| crystal | symmetry | case | method | remark | result | experiment |
|---|---|---|---|---|---|---|
| zinc-blende AlAs | F-43m | -1.6% biaxial strain in the (110) plane | DFT-PBEsol | - | ν_VRH 0.281; speed of sound (longitudinal, polycrystalline) 5.914 km/s; aggregate shear-wave velocity VS 3.261 km/s; ΘD (elastic) 384.1 K | unstrained AlAs (F-43m): longitudinal speed of sound = 5.7 km/s (approximate, derived from GaAs/AlAs superlattice line frequencies with elastic model, along growth axis, Raman folded acoustic phonons), Debye temperature = 416 K (single crystal); unstrained AlAs (zincblende, F-43m): Poisson's ratio = 0.26 |
| intermetallic TaMo3 | #225 | - | DFT-PBEsol | - | average DOS within approximately ±0.4 eV of the Fermi level 0.498 states/eV per atom; polycrystalline shear modulus in the Voigt-Reuss-Hill approximation 115.5 GPa; aggregate Young's modulus Y (VRH) 302.6 GPa; largest normal-mode wavenumber at the simulation cell's Brillouin-zone center 237.7 cm-1; alloy formation energy referenced to the Im-3m phases of molybdenum and tantalum -116.0 meV atom⁻¹; ν_VRH 0.310 | - |
| kotulskite (PdTe) | P63/mmc | at 3 GPa | DFT-PBE | - | volume per atom 21.4 Å³/atom | PdTe (P63/mmc) at ambient pressure: volume = 21.17 Å³/atom (diffraction) |
| B3N2P | Imm2 | - | DFT-r2SCAN | doubtful | directionally averaged hole effective mass (harmonic mean) 0.374 m₀ | - |
| intermetallic CuZn | #227 | - | DFT-PBEsol | - | lowest Γ-point phonon frequency excluding acoustic modes (imaginary reported as negative) 153.2 cm-1 | - |
| B2 PdCu | #221 | under 20 GPa | DFT-r2SCAN | - | volume per atom 12.1 Å³/atom | PdCu (Pm-3m) at ambient pressure: volume = 13.34 Å³/atom (diffraction) |
| intermetallic TiWRuCu | #99 | - | r2SCAN+SOC | - | volume per atom 14.3 Å³/atom | - |
| intermetallic TiNb2Ru3 | #123 | - | PET-OMAD-S (machine-learned potential) | without LO-TO splitting | highest phonon wavenumber at q = 0 (without LO–TO splitting) 290 cm-1 | - |